Ag2Se (P21/c) / r2SCAN+rVV10 / volume 20 Å³ per atom [experimental value: Ag2Se (P212121): volume = 19.80 Å³/atom (diffraction)]
LiCdO (P$\bar{3}$m1) / DFT-HSE06 / net magnetic moment 0.0 μB per atom
LuRhPt$_4$ (P$\bar{6}$m2) / a learned potential, which relaxed it where DFT didn't / volume, as a learned potential alone relaxes it 17.20 Å³ per atom / formation energy, as a learned potential alone relaxes it -0.525 eV per atom / energy above rivals, as a learned potential alone relaxes it 198 meV per atom
BNH (P3m1) / r2SCAN+D4 / density 2.41 g/cm³ / energy above competing phases 54 meV/atom
NH$_4$NaI$_2$ (F$\bar{4}$3m) / r2SCAN+rVV10 / lowest optical vibration 40 cm⁻¹ / highest vibration at Γ, with the longitudinal shift 3283 cm⁻¹ / frequency of Na in step with its own copies 69 cm⁻¹
LaTiTaO6 (P212121) / DFT-r2SCAN (remark: without LO-TO splitting) / highest zone-center phonon frequency 857 cm⁻¹
CsRb$_2$LuF$_6$ (Fm$\bar{3}$m) / DFT-r2SCAN / net magnetic moment 0.0 μB per atom
La$_{17}$Sc$_{15}$O$_{48}$ (P$\bar{1}$) / DFT-r2SCAN (remark: without LO-TO splitting) / highest zone-center phonon frequency 666 cm⁻¹
CuIn$_2$S$_3$I (Cm) / r2SCAN with spin-orbit coupling / band gap with spin-orbit coupling in r2SCAN 0.69 eV
LaNi3B2 (P6/mmm) / DFT-r2SCAN / net magnetic moment 0.0 μB per atom
LuOs$_2$Si$_2$ (I4/mmm) / DFT-r2SCAN / formation energy -0.7 eV per atom
AuSn$_3$Sb$_6$ (R$\bar{3}$m) / r2SCAN, from the optical spectrum / plasma energy of the free electrons 6.54 eV
Sn2SCl2 (Pnma) / DFT-r2SCAN / net magnetic moment 0.0 μB per atom
CsBa$_2$LaO$_4$ (Cmmm) / DFT-r2SCAN / formation energy -2.8 eV per atom
Ba$_2$P (R$\bar{3}$m) / optB86b-vdW / net magnetic moment 0.0 μB per atom
ZrTeI (Pmmn) / vdW-DF3-opt2 / density 6.22 g/cm³ / states at Fermi level 0.495 per eV per atom
Sr$_2$RhSbO$_6$ (R$\bar{3}$) / DFT-r2SCAN / volume 13 Å³ per atom
BaLa2S4 (I-42d) / r2SCAN, averaged at 300 K / mean hole mass 1.20 mₑ
HfGeTe (P4/nmm) / r2SCAN, from the Fermi surface / mean plasma frequency 3.65 eV
Pb$_3$(AsO$_4$)$_2$ (P2$_1$/c) / r2SCAN+rVV10 / change of the mean refractive index with pressure 15.13 10⁻³ per GPa / largest stress-optic coefficient 13.6 per TPa / largest acousto-optic figure of merit for longitudinal sound 21.61 10⁻¹⁵ s³/kg / largest Brillouin figure n⁷p²/ρv 317.8 10⁻⁹ m² s/kg
K$_2$Zn(SeO$_3$)$_2$ (R$\bar{3}$m) / DFT-HSE06 / theoretical least direct gap 5.99 eV
ScNi$_2$Si$_3$ (I4/mmm) / DFT-r2SCAN (remark: the magnetic order is undecided) / largest atomic moment 0.34 μB / magnetisation 0.05 T / size of the spin polarisation at Fermi level 4 % / lead of parallel spins over the best other order -0.3 meV per magnetic atom
WOSCl$_2$ (Imm2) / r2SCAN+rVV10 / net magnetic moment 0.0 μB per atom
Sr$_4$Bi$_3$Te (Pm$\bar{3}$m) / DFT-r2SCAN / density 5.81 g/cm³ / energy above competing phases 234 meV/atom / cohesive energy 3.08 eV/atom / states at Fermi level 1.38 per eV per atom
KRuP (P4/nmm) / phonons alone in PBEsol, at 300 K / mean free path of electrons at 300 K 14.3 nm
Pa$_5$Sb$_4$ (P6$_3$/mcm) / r2SCAN+rVV10 / density 11.88 g/cm³ / energy above competing phases -38 meV/atom / cohesive energy 5.64 eV/atom / states at Fermi level 1.09 per eV per atom
GaSbO$_4$ (I4$_1$md) / DFT-r2SCAN / volume 11 Å³ per atom
ThSnS (I4/mmm) / DFT-r2SCAN / volume 25 Å³ per atom
Ti$_3$Ta$_2$S$_7$ (P3m1), wavelength: 633, thickness: 10 / r2SCAN+D4 / chroma C* 6 / share of sunlight that a flat surface absorbs 59 % / transmittance of daylight through a film 10 nm thick 42 % / width of the hyperbolic range of photon energy 0.00 eV / contrast of the reflectance between polarisations at 633 nm 5 points
KNa(IO$_3$)$_2$ (Pc) / DFT-r2SCAN / electronic permittivity 3.21 / lowest optical vibration at Γ 51 cm⁻¹ / highest vibration at Γ, with the longitudinal shift 818 cm⁻¹ / mean frequency of the polar vibrations 107 cm⁻¹
Ti$_2$Nb$_4$ReBi (Pmmm) / DFT-r2SCAN / formation energy -0.1 eV per atom
Li$_5$Cd$_2$Bi$_5$ (P4mm) / r2SCAN+rVV10, from the optical spectrum / plasma energy of the free electrons 7.44 eV